Computed values

Q: What does DFT-PBE give for a neutral strontium-site vacancy in cubic BaMgO6SrW (#216) (40-atom cell)?
A: The mean outward NN displacement Δr around the defect is 0.095 angstrom and the maximum displacement of a host atom from its unrelaxed position is 0.096 angstrom.

Q: What does PET-OMat-S+D3(BJ) (machine-learned potential) give for monoclinic Ga2In4Se5Te (#8)?
A: The lowest ω_opt(Γ) (< 0 if imaginary) is 31.90 cm-1.

Task: estimate the PBE0 result for GeBi2Te4 (R3m).
Answer: calculated widest band gap in the vicinity of the Fermi level 1.104 eV and calculated energy gap between occupied and unoccupied states 1.104 eV
In experiments on GeBi2Te4 (R-3m), the band gap is 0.2 eV (0 K).

Task: estimate the DFT-PBEsol result for monoclinic Ge3Sn (#12).
Answer: E_f 0.07 eV/atom

Task: estimate the vdW-DF result for a substitutional gold impurity at the zinc site in tetragonal CdMg2O4Zn (#99) (1 in 4).
Answer: calculated widest band gap in the vicinity of the Fermi level 0.427 eV and calculated energy gap between occupied and unoccupied states 0.000 eV

Q: What does r²SCAN+D3(BJ) give for orthorhombic Br2Mo2S (#63)?
A: The a-axis length is 17.40 angstrom, the cell length b is 6.614 angstrom and the cell parameter along the c axis is 11.97 angstrom.
Experiment gives it a = 17.27, b = 6.58, c = 11.9 Å (single crystal, 297 K, single-crystal X-ray diffraction, on the paper's own axes).

Q: What does SevenNet-0 (machine-learned potential) give for a neutral sodium-site vacancy (site 3 of 3) in monoclinic AgF6Na5 (#10) (24-atom cell, from the pure elements)?
A: The energy of formation is 3.91 eV.

Task: estimate the PET-OMat-S (machine-learned potential) result for neutral nitrogen in an interstitial position in hcp Os (under +1.5% of biaxial strain in the (0001) plane, 36-atom cell, from the pure elements).
Answer: energy of formation 3.21 eV